With DFT (LDA), we obtain for CoNi2Ge6 [Immm, no. 71] a calculated electronic band gap of 0.00 eV.
With PBE0@PBE, we obtain for the (110) surface of zinc-blende SiGe [F-43m] (7.9 Å film, hydrogen-capped) a calculated electronic band gap of 2.49 eV. As measured, Si0.5Ge0.5 (alloy, amorphous) has an optical gap of 1.43 eV (film, hydrogenated a-Si,Ge:H, about 50 at.% Ge, magnetron sputtered, Tauc plot).
Calculations on the (110) surface of zinc-blende GaAs [F-43m, no. 216] (8.0 Å film) with DFT-PBE yield a calculated electronic band gap of 0.99 eV. Measurements on bulk GaAs (zincblende, F-43m) find a band gap of 1.43 eV.
With hybrid DFT (HSE06), we obtain for an atomically thin sheet of BiSbTe3 [R3m, no. 160] (2 layers) a calculated electronic band gap of 0.70 eV.
Calculations on the (100) surface of AlGaAs2 [P-4m2, no. 115] (18.3 Å film) with HSE06@PBE yield a calculated electronic band gap of 1.60 eV.
With hybrid DFT (HSE06), we obtain for MgAs2O6 [C2/m, no. 12] a calculated electronic band gap of 4.10 eV.
Calculations on the (11-20) surface of NaBiSSe [R3m, no. 160] (6.2 Å film) with DFT-PBE yield a calculated electronic band gap of 0.79 eV.
Calculations on CdIn2Se4 [I-42m, no. 121] with HSE06@PBE yield a calculated electronic band gap of 1.45 eV. As measured, CdIn2Se4 (α, P-42m) has a band gap of 1.55 eV (indirect, photoconductivity).
Calculations on GeC5Si2 [Cm, no. 8] with HSE06@PBE yield a calculated electronic band gap of 2.05 eV.
With rev-vdW-DF2, we obtain for CsRbSnBr2Cl4 [I-4m2, no. 119] a calculated electronic band gap of 1.91 eV.
With HSE06@PBE, we obtain for a sheet of SnPtS4 [C2/m] (1 layer) a calculated electronic band gap of 2.06 eV.
With hybrid DFT (HSE06), we obtain for the (11-20) surface of MgZnO2 [R-3m, no. 166] (4.6 Å film) a calculated electronic band gap of 1.62 eV. Experiment gives MgZnO2 (alloy, P63mc) a band gap of 4.5 eV (film).
Calculations on the (10-10) surface of NbC [P63/mmc, no. 194] (10.8 Å film) with DFT-PBE yield a calculated electronic band gap of 0.00 eV. As measured, bulk NbC (Fm-3m) has a band gap of 0 eV (a metal, no gap).
Calculations on the (010) surface of BiSb [P21/m] (11.2 Å film) with HSEsol yield a calculated electronic band gap of 0.38 eV.
With PBE+D3(BJ), we obtain for an atomically thin sheet of Sb4S3Se3 [Pmc21, no. 26] (2 layers) a calculated electronic band gap of 0.82 eV. Measurements on Sb4S3Se3 (alloy, Pnma) find a band gap of 1.33 eV (nanostructure, optical absorption).
With GW (G₀W₀@PBE), we obtain for AlBAs2 [P-4m2, no. 115] a calculated electronic band gap of 1.30 eV.
Calculations on the (100) surface of Y3Au2 [P4/mbm, no. 127] (12.1 Å film) with PW91 yield a calculated electronic band gap of 0.00 eV.
With DFT (r2SCAN), we obtain for the (010) surface of TiW7 [Cmmm, no. 65] (8.9 Å film) a calculated electronic band gap of 0.00 eV.
Calculations on B1 MgSe with HSE06@PBE yield a calculated electronic band gap of 2.71 eV. When MgSe (zinc blende, F-43m) is measured, the band gap is 4.05 eV (300 K).
Calculations on the (100) surface of Pb2Si3C5 [C2] (7.5 Å film) with DFT-PBE yield a calculated electronic band gap of 0.30 eV.
Calculations on the (100) surface of FeVSi2 [P21, no. 4] (9.1 Å film) with DFT-PBE (remark: doubtful) yield a calculated electronic band gap of 0.00 eV.
With HSE06@PBE, we obtain for the (010) surface of Li4Cl3Br [C2/m, no. 12] (9.1 Å film) a calculated electronic band gap of 5.88 eV.
Calculations on InTaO4 [Cmcm, no. 63] with PBE0 yield a calculated electronic band gap of 5.25 eV.
With DFT (r2SCAN), we obtain for the (001) surface of rutile HfO2 (8.0 Å film) a calculated electronic band gap of 3.79 eV. In experiments on bulk HfO2 (phase not stated), the band gap is 5.8 eV (approximate value).